[anisotropic Eliashberg theory in PBEsol] A15 Nb₃Pb: superconducting transition temperature from anisotropic Eliashberg theory = 26.8 K; vs experimental value: superconducting temperature 8 K (A15)
[anisotropic Eliashberg theory in PBEsol] CaGe₂Li₂ (space group R3̄m, rhombohedral): superconducting transition temperature from anisotropic Eliashberg theory = 0.0 K
[anisotropic Eliashberg theory in PBEsol] PdAuPb2 (space group P-3m1): superconducting transition temperature from anisotropic Eliashberg theory = 1.0 K
[anisotropic Eliashberg theory in PBEsol] Ac₂In₄RhTl₄ (space group P4/mmm, tetragonal): superconducting transition temperature from anisotropic Eliashberg theory = 0.1 K
[anisotropic Eliashberg theory in PBEsol] NaPd₂Sb (space group Fm3̄m, cubic): superconducting transition temperature from anisotropic Eliashberg theory = 1.9 K
[anisotropic Eliashberg theory in PBEsol] YbPdTl (space group P-62m): superconducting transition temperature from anisotropic Eliashberg theory = 0.0 K
[anisotropic Eliashberg theory in PBEsol] LuZrPd2 (space group Fm-3m): superconducting transition temperature from anisotropic Eliashberg theory = 3.4 K
[anisotropic Eliashberg theory in PBEsol] BiHInMg (space group P4/nmm, tetragonal): superconducting transition temperature from anisotropic Eliashberg theory = 4.0 K
[anisotropic Eliashberg theory in PBEsol] Al₂CuLi (space group Fm3̄m, cubic): superconducting transition temperature from anisotropic Eliashberg theory = 0.0 K
[anisotropic Eliashberg theory in PBEsol] Au₂InPa (space group Fm3̄m, cubic): superconducting transition temperature from anisotropic Eliashberg theory = 0.0 K
[anisotropic Eliashberg theory in PBEsol] BiLi (space group P4/mmm, tetragonal): superconducting transition temperature from anisotropic Eliashberg theory = 1.2 K; vs experimental value: superconducting temperature 2.47 K (α, L1_0)
[anisotropic Eliashberg theory in PBEsol] Hf2Ta5In (space group P4/mmm): superconducting transition temperature from anisotropic Eliashberg theory = 6.7 K
[anisotropic Eliashberg theory in PBEsol] CdMoZr₂ (space group P4/mmm, tetragonal): superconducting transition temperature from anisotropic Eliashberg theory = 2.3 K
[anisotropic Eliashberg theory in PBEsol] GeHSr (space group Cmcm, orthorhombic): superconducting transition temperature from anisotropic Eliashberg theory = 0.9 K
[anisotropic Eliashberg theory in PBEsol] GaI₂Pd₅ (space group I4/mmm, tetragonal): superconducting transition temperature from anisotropic Eliashberg theory = 0.0 K
[anisotropic Eliashberg theory in PBEsol] Be₂LaRh₃ (space group P6/mmm, hexagonal): superconducting transition temperature from anisotropic Eliashberg theory = 0.4 K
[anisotropic Eliashberg theory in PBEsol] InTe (space group Fm3̄m, cubic): superconducting transition temperature from anisotropic Eliashberg theory = 1.7 K; vs experimental value: superconducting temperature 3.51 K (by magnetisation, on a polycrystal)
[anisotropic Eliashberg theory in PBEsol] anyuiite (AuPb₂): superconducting transition temperature from anisotropic Eliashberg theory = 1.0 K; vs experimental value: superconducting temperature 3.15 K
[anisotropic Eliashberg theory in PBEsol] NbS (space group I41md): superconducting transition temperature from anisotropic Eliashberg theory = 6.3 K
[anisotropic Eliashberg theory in PBEsol] Al₂NaSi₂ (space group P3̄m1, trigonal): superconducting transition temperature from anisotropic Eliashberg theory = 0.6 K
[anisotropic Eliashberg theory in PBEsol] BaCaSr₂ (space group P4/mmm, tetragonal): superconducting transition temperature from anisotropic Eliashberg theory = 0.0 K
[anisotropic Eliashberg theory in PBEsol] B₂LaN₂Th (space group Amm2, orthorhombic): superconducting transition temperature from anisotropic Eliashberg theory = 0.0 K
[anisotropic Eliashberg theory in PBEsol] fluorite-type H₂Sc: superconducting transition temperature from anisotropic Eliashberg theory = 0.0 K
[anisotropic Eliashberg theory in PBEsol] LaLuMg₂ (space group Fm3̄m, cubic): superconducting transition temperature from anisotropic Eliashberg theory = 0.2 K
[anisotropic Eliashberg theory in PBEsol] InRu₂Y₂ (space group P4/mbm, tetragonal): superconducting transition temperature from anisotropic Eliashberg theory = 4.0 K
[anisotropic Eliashberg theory in PBEsol] LaY (space group Fd3̄m, cubic): superconducting transition temperature from anisotropic Eliashberg theory = 6.4 K; vs experimental value: LaY (phase not stated): superconducting temperature 1.7 K
[anisotropic Eliashberg theory in PBEsol] Hf₂Ni (space group I4/mcm, tetragonal): superconducting transition temperature from anisotropic Eliashberg theory = 1.7 K; vs experimental value: superconducting temperature 0.87 K (C16)
[anisotropic Eliashberg theory in PBEsol] Ca₂HP₂Ti₂ (space group I4/mmm, tetragonal): superconducting transition temperature from anisotropic Eliashberg theory = 0.0 K
[anisotropic Eliashberg theory in PBEsol] AlCu₂Li (space group Fm3̄m, cubic): superconducting transition temperature from anisotropic Eliashberg theory = 0.0 K
[anisotropic Eliashberg theory in PBEsol] CHf₄Ti₂ (space group R3̄m, rhombohedral): superconducting transition temperature from anisotropic Eliashberg theory = 0.1 K
[anisotropic Eliashberg theory in PBEsol] AuSiSr (space group P6̄m2, hexagonal): superconducting transition temperature from anisotropic Eliashberg theory = 0.9 K
[anisotropic Eliashberg theory in PBEsol] C₄Sc₂TaW (space group R3̄m, rhombohedral): superconducting transition temperature from anisotropic Eliashberg theory = 9.2 K